According to PET-OMat-S (machine-learned potential), ordered Cd0.2Hg0.8Se in I-4m2 has a volume of 30.6 Å³ per atom. According to r2SCAN+rVV10, K2SbNbO6 in Pm has a calculated band gap of 1.23 eV. According to RPBE, TaSbV2O10 in P4 ((001) in-plane biaxial strain of +1.6%, no out-of-plane cell relaxation) has an electron effective mass of 1.17 electron masses. According to MACE-MPA-0 (machine-learned potential), SrCo2ZrO6 in P4/mmm (at 12 GPa) has a volume of 10.2 Å³ per atom. According to LDA, 2H-WSe2 in P63/mmc has a volume of 19.7 Å³ per atom. Measurements on it find a volume of 20.15 Å³/atom (diffraction). At the r2SCAN level, Sc5AlN6 in C2/m (remark: doubtful) shows an electron effective mass of 0.27 electron masses. At the PBEsol level, CdZnSSe in Pmm2 shows a volume of 23.4 Å³ per atom. At the LDA level, K2SeCl3I3 in R3m (pressure: 2 GPa) shows a calculated band gap of 0.71 eV.